{"compound": "ZrSSe", "system": "sheet", "method": "HSE06@PBE", "remark": "doubtful", "electron affinity [eV]": 4.72}
{"compound": "TaRuCN", "space_group": "P3m1", "method": "GGA-PBE", "calculated band gap [eV]": 0.00}
{"compound": "antifluorite disodium sulfide", "space_group": "Fm-3m, cubic", "method": "PET-OMAD-S (machine-learned potential)", "V/N [Å³/atom]": 23.0, "experiment": "volume 23.39 Å³/atom (diffraction)"}
{"compound": "niobium monoarsenide (NbAs)", "space_group": "I41md, tetragonal", "method": "GGA-PBE", "V/N [Å³/atom]": 17.9, "experiment": "volume 17.39 Å³/atom (diffraction)"}
{"compound": "Mg17La2", "space_group": "P63/mmc, hexagonal", "system": "biaxial ε∥ = -1%, (11-20) plane", "method": "GGA-PBE", "V/N [Å³/atom]": 24.5, "experiment": "unstrained Mg17La2 (P63/mmc): volume 25.05 Å³/atom (diffraction)"}
{"compound": "ordered CdTe0.5Se0.5", "space_group": "P-4m2, tetragonal", "system": "-3.6% biaxial (110) strain at constant perpendicular cell length", "method": "mBJ", "harmonic average of the effective mass of holes over crystal directions [m_e]": 0.349}
{"compound": "cubic perovskite barium titanium oxide", "system": "biaxial ε∥ = -1.6%, (001) plane", "method": "LDA", "conduction-band effective mass [m_e]": 0.52, "experiment": "unstrained BaTiO3 (phase not stated): electron mass 10 m_e (smallest effective mass, slightly oxygen-deficient)"}
{"compound": "t-hafnium dioxide", "method": "revPBE", "remark": "without LO-TO splitting", "highest optical phonon frequency at Γ [1/cm]": 639, "experiment": "HfO2 (monoclinic, P21/c): highest zone-centre phonon 774 cm⁻¹ (highest Raman-active mode, Raman spectroscopy)"}